Simulation summary

| Compound | Symmetry | Case | Theory | Volume [Å3/atom] | observed |
|---|---|---|---|---|---|
| ZnZr₄C₂Sb | P-6m2, hexagonal | - | HSE06 hybrid DFT | 17.4 | - |
| NiCo₂Zr₂ | Immm, orthorhombic | - | PET-OMat-S (machine-learned potential) | 15.1 | - |
| SiGe | P3m1, trigonal | - | PET-OMAD-S (machine-learned potential) | 21.2 | - |
| Ti3MoGa2 | P4/mmm | - | mBEEF | 15.7 | - |
| SnCu₄Sc | F-43m, cubic | - | DFT (PBEsol) | 14.3 | - |
| GaCo | P2₁3, cubic | - | PET-OMat-S (machine-learned potential) | 12.5 | GaCo (Pm-3m): volume = 11.92 Å³/atom (diffraction) |
| BCl₃ (boron trichloride) | P6₃/m, hexagonal | under 1 GPa | PET-OMat-S+D3(BJ) (machine-learned potential) | 23.7 | BCl3 (P63/m) at ambient pressure: volume = 26.21 Å³/atom (diffraction) |
| InAl4P3As2 | Imm2 | - | HSE06 hybrid DFT | 22.4 | - |
| ZrS (zirconium monosulfide) | Cmcm, orthorhombic | - | MACE-MPA-0 (machine-learned potential) | 17.7 | ZrS (P4/nmm): volume = 19.88 Å³/atom (diffraction) |
| Ga₅HfTi₂ | I4mm, tetragonal | - | r2SCAN meta-GGA | 16.3 | - |
| InTlCs₂O₄ | P2/m, monoclinic | - | r2SCAN meta-GGA | 17.6 | - |
| SnIn₂MgS₄ | I-42m, tetragonal | - | r2SCAN meta-GGA | 25.1 | - |
| YGaAl2N4 | Pmm2 | - | MACE-MPA-0+D3(BJ) (machine-learned potential) | 12.3 | - |
| NiSc | Pm-3m, cubic | - | DFT (PBEsol) | 15.2 | volume = 15.94 Å³/atom (diffraction) |
| Sc₂CSb | P6₃/mmc, hexagonal | - | DFT (PBEsol) | 17.5 | - |
| FeTi₄ | I4/m, tetragonal | - | SOGGA | 14.7 | - |